[rigid-ion Morse (force field)] monoclinic MgZn₂O₃ (No. 8): average volume per atom = 12 Å^3/atom
[DFT-PBE] orthorhombic Ag₃In₃Sn₂ (No. 25), at 2 GPa: average volume per atom = 23 Å^3/atom
[revPBE] orthorhombic Mg₂ZnO₃ (No. 71): average volume per atom = 10 Å^3/atom
[rigid-ion Morse (force field)] Sr2MgGe2O7 (P-421m): average volume per atom = 16 Å^3/atom
[DFT-PBE] CrB-type vanadium monoboride, -0.75% biaxial strain in the (001) plane: average volume per atom = 9 Å^3/atom [expt.: unstrained VB (Cmcm): volume = 9.43 Å³/atom (diffraction)]
[PET-MAD-S 1.6 (machine-learned potential)] orthorhombic SnSiO₄ (No. 65), +1.5% biaxial strain in the (010) plane: average volume per atom = 10 Å^3/atom
[DFT-r2SCAN] RhPtCo3Al10 (Pm): average volume per atom = 16 Å^3/atom
[PET-MAD-S 1.6 (machine-learned potential)] orthorhombic HfNbW₂Mo₂ (No. 44): average volume per atom = 18 Å^3/atom
[CHGNet 0.3.0 (machine-learned potential)] orthorhombic W₂O₃S₃ (No. 65): average volume per atom = 20 Å^3/atom
[MACE-MPA-0 (machine-learned potential)] trigonal Pb₄ZnSnTe₆ (No. 164): average volume per atom = 33 Å^3/atom
[DFT-PBEsol] tetragonal TaSiGe₂ (No. 115): average volume per atom = 23 Å^3/atom
[DFT (LDA)] hexagonal zinc silicon nitride (ZnSiN₂) (No. 187): average volume per atom = 11 Å^3/atom
[DFT-r2SCAN] Cd2Mg2S3Te (Pmmm), at 4 GPa: average volume per atom = 20 Å^3/atom
[DFT (LDA)] NiS (P4/nmm): average volume per atom = 15 Å^3/atom [expt.: NiS (R3m): volume = 13.96 Å³/atom (diffraction)]
[PW91] cubic RuSi₂ (No. 225): average volume per atom = 15 Å^3/atom
[MACE-MPA-0 (machine-learned potential)] Ti3Nb2Cu5 (P3m1), at 10 GPa: average volume per atom = 14 Å^3/atom